Calculated properties

Compound, Space group, Case, Functional, Computed band gap [eV], measured
β-HgS, -, -, HSE06, 0.46, "HgS (F-43m): optical gap 0.54 eV (film, absorption edge from transmission and reflection)"
MgNaAs, P4/nmm, -, PBEsol, 1.01, -
GaIn2N3, P-3m1, -, PBEsol, 0.45, -
Ca2Sb, I4/mmm, on the lattice of Ca2Bi, LDA, 0.00, -